{"compound": "AlSiO₃", "space_group": "P3̄1m", "method": "HSE06", "calculated min. direct gap [eV]": 7.214}
{"compound": "Zn₅S₂SeTe₂", "space_group": "R3m", "system": "+1.5% [11̄00] uniaxial strain", "method": "AK13", "calculated min. direct gap [eV]": 1.546}
{"compound": "ScGaAlN3", "space_group": "I4mm", "method": "MN15-L", "calculated min. direct gap [eV]": 1.463}
{"compound": "Sc₂YAlO₆", "space_group": "R3̄", "method": "LC-ωPBE", "calculated min. direct gap [eV]": 11.87}
{"compound": "HP-Bi₂O₃", "method": "r2SCANh+SOC", "calculated min. direct gap [eV]": 2.687, "experiment": "Bi2O3 (β, tetragonal, P-421c): band gap = 2.58 eV"}
{"compound": "Cs₂PbSe₂O₈", "space_group": "R3̄m", "method": "HSE06", "calculated min. direct gap [eV]": 5.605}
{"compound": "Cs₂TiSe₃", "space_group": "Cmcm", "method": "HSE06", "calculated min. direct gap [eV]": 1.855}
{"compound": "tetragonal antiperovskite Li₂HOCl", "method": "SCAN", "calculated min. direct gap [eV]": 6.223}
{"compound": "AgAlSe₂", "space_group": "P3m1", "system": "uniaxial strain ∥ [11̄00]: +1.5%, transverse dimensions constant", "method": "PBE0", "calculated min. direct gap [eV]": 2.648, "strain-induced change in total energy [meV atom⁻¹]": 1.496, "stress along the uniaxial loading direction (positive for tension) [GPa]": 1.452, "experiment": "unstrained AgAlSe2 (I-42d): band gap = 2.55 eV"}
{"compound": "ordered Cd₀.₅Zn₀.₅Se", "space_group": "P6₃mc", "method": "HSE06", "calculated min. direct gap [eV]": 1.710, "experiment": "Cd0.5Zn0.5Se (alloy, F-43m): band gap = 2.1 eV (experimental value quoted from Adachi's 2009 compilation)"}
{"compound": "MgInCl₃", "space_group": "Pm3̄m", "method": "HSE06", "calculated min. direct gap [eV]": 4.387}
{"compound": "Rb₂TaSBr₅", "space_group": "I4mm", "method": "WC", "calculated min. direct gap [eV]": 1.750}
{"compound": "CdMg₂SeTe₂", "space_group": "I4̄m2", "method": "r2SCAN", "calculated min. direct gap [eV]": 2.022}
{"compound": "Mg₂HfZrN₄", "space_group": "P2/m", "system": "biaxial ε∥ = +1.2%, (010) plane", "method": "HSE06", "calculated min. direct gap [eV]": 2.080}
{"compound": "BeZn₄Se₅", "space_group": "I4̄", "method": "HSE06", "calculated min. direct gap [eV]": 2.875}
{"compound": "MgSbO₂F", "space_group": "P2₁/m", "system": "+2% [001] uniaxial strain", "method": "r2SCAN+rVV10+SOC", "calculated min. direct gap [eV]": 4.144}
{"compound": "Pb₃S₂Se", "space_group": "C2/c", "method": "HISS+SOC", "calculated min. direct gap [eV]": 0.393}
{"compound": "Ga6Se5S", "space_group": "P3m1", "system": "+0.8% uniaxial strain along [1-100]", "method": "HSE06+D3(BJ)", "calculated min. direct gap [eV]": 1.769, "strain-induced change in total energy [meV atom⁻¹]": 0.458, "stress along the uniaxial loading direction (positive for tension) [GPa]": 0.787}
{"compound": "Ta₂O₅", "space_group": "Pmmn", "system": "20 GPa", "method": "PBE0", "calculated min. direct gap [eV]": 5.024, "experiment": "Ta2O5 (Amm2) at ambient pressure: band gap = 4.0 eV (powder, diffuse reflectance)"}
{"compound": "Th3P4-type Hf₃N₄", "system": "+3% [110] uniaxial strain", "method": "rMGGAC", "calculated min. direct gap [eV]": 1.533, "experiment": "unstrained Hf3N4 (cubic (c-Hf3N4), I-43d): band gap = 1.8 eV"}
{"compound": "ordered Mg₀.₄Cd₀.₆Te", "space_group": "R3m", "system": "(101̄0) biaxial strain, ε∥ = -3%, ε⊥ = 0", "method": "HSE06", "calculated min. direct gap [eV]": 2.116, "strain-induced change in total energy [meV atom⁻¹]": 18.13, "direction-averaged in-plane stress σip (positive for tension) [GPa]": -2.961, "experiment": "Mg0.4Cd0.6Te (alloy, F-43m): band gap = 2.35 eV (film, 5 K)"}
{"compound": "ZrSnSSe3", "space_group": "Cm", "method": "evGW0@r2SCAN", "calculated min. direct gap [eV]": 1.933}
{"compound": "CsTaOBrCl₃", "space_group": "P1", "method": "HSE06+D3(BJ)", "calculated min. direct gap [eV]": 3.839}
{"compound": "MgZn₂SeTe₂", "space_group": "P3m1", "method": "LDA", "calculated min. direct gap [eV]": 0.497}